First-principles data

Formula & Space group & Case & experiment & Theory & Remark & Result \\
\hline
Bi$_{3}$AsTe$_{6}$ & R3m & - & - & r2SCAN+D4 & - & density 7.26 g/cc; energy relative to competing phases 22 meV per atom \\
Ga$_{2}$CuAsTe$_{2}$ (0 0 1) & I$\bar{4}$m2 & - & - & r2SCAN & may be polar & surface energy per unit area 0.99 J/m^2 \\
Ga$_{2}$Nd$_{2}$Te & R$\bar{3}$m & - & - & r2SCAN & - & volume 26.4 Å3/atom \\
NbCuK$_{2}$Se$_{4}$ & Fddd & - & - & HSE06 & - & theoretical minimum vertical gap between the valence and conduction bands 2.68 eV; theoretical energy gap including spin-orbit interaction 2.47 eV \\
IrSe$_{2}$ & Pnma & - & - & r2SCAN & - & magnetization M 0.00 μB/atom \\
Rh$_{6}$Nb$_{7}$ (02$\bar{2}$1) & R$\bar{3}$m & - & - & r2SCAN & - & surface energy per unit area 2.49 J/m^2 \\
Zn$_{5}$MnZr$_{6}$ & Immm & - & - & r2SCAN & - & volume 18.0 Å3/atom \\
AlIn$_{8}$Y$_{7}$Te$_{16}$ (0001) & R$\bar{3}$m & - & - & r2SCAN & - & surface energy per unit area 0.16 J/m^2 \\
MoCd$_{8}$Hg$_{3}$Te$_{12}$ & P1 & - & - & r2SCAN+rVV10 & - & shear modulus of elasticity 9 GPa; Young modulus 26 GPa \\
AlNi$_{6}$V & P4/mmm & pair: Al V & - & a learned potential, in random cells that it relaxed and DFT didn't & - & chemical ordering energy from an ML potential on its own optimized structures, without DFT reoptimization 8 meV per atom \\
GeSe$_{2}$ & Fdd2 & - & GeSe2 (amorphous, glass): optical gap = 2.24 eV (approximate) & DD-r2SCANH with spin-orbit coupling & - & theoretical band-gap energy 2.80 eV \\
LaPd & Cmcm & - & - & r2SCAN & - & density 7.96 g/cc; energy relative to competing phases -62 meV per atom; cohesive energy 4.86 eV per atom; total density of states (TDOS) at E$_{F}$ 0.71 per eV per atom \\
Al$_{7}$MgLa$_{2}$ & P$\bar{4}$m2 & - & - & r2SCAN & - & B$_{0}$ 68 GPa \\
Co$_{6}$Ge$_{2}$Si & Amm2 & - & - & r2SCAN & - & lowest energy change on exchanging the positions of two dissimilar atoms 0.26 eV \\
Zn$_{2}$ZrGe$_{2}$ (0 1 0) & Cmcm & - & - & r2SCAN & - & workfunction 4.22 eV \\
Au$_{3}$La$_{2}$Sb & Pmm2 & - & - & r2SCAN+rVV10, Reuss's bound at 300 K & - & r2SCAN-calculated K$_{Reuss}$ at 300 K 74.0 GPa \\
Sn$_{2}$Pr & Cmmm & - & - & r2SCAN & - & E$_{f}$ -0.68 eV per atom \\
Al$_{2}$CoO$_{4}$ spinel & - & - & formation enthalpy = -1947 kJ/mol (298 K) & r2SCAN+rVV10 & - & E$_{f}$ -2.78 eV per atom \\
Nb24B16P & I4/m & no spin & - & r2SCAN & - & density 7.65 g/cc; cohesive energy 6.84 eV per atom; total density of states (TDOS) at E$_{F}$ 0.292 per eV per atom \\
V$_{2}$MgO$_{6}$ (2 0 $\bar{1}$) & C2/m & - & - & the study of adsorption in HSE06+D4 (starting from r2SCAN's structures) & - & energy of adsorption of OH from the D4-corrected HSE06 hybrid functional 2.16 eV \\
Hf$_{3}$Cu$_{2}$Tl$_{2}$Se$_{8}$ & C2/m & - & - & r2SCAN & - & B$_{0}$ 34 GPa \\
PdAs$_{2}$O$_{6}$ & P$\bar{3}$1m & point defect C$_\text{i}$ & - & r2SCAN & with the framework broken & interstitial carbon binding energy -3.94 eV \\
Fe$_{4}$MnSi$_{3}$ (1 0 0) & Amm2 & - & - & RPBE & - & RPBE adsorption energy of O -0.374 eV \\
zinc-blende AlSb & - & - & volume = 28.86 Å³/atom (diffraction) & HSEsol & - & volume 28.8 Å3/atom \\